Fe1 Ir2 Zn1 [No. 123] by WC => electronic density of states near the Fermi level (within about 0.4 eV) 0.864 states/eV per atom, maximum spin magnetic moment on a single atom 2.317 μ_B
C6H12N3OP [No. 160], at 8 GPa by PET-OMat-S+D3(BJ) (machine-learned potential) => average volume per atom 6.2 Å3/atom; vs experimental value: C6H12N3OP (R3m) at ambient pressure: volume 7.89 Å³/atom (diffraction)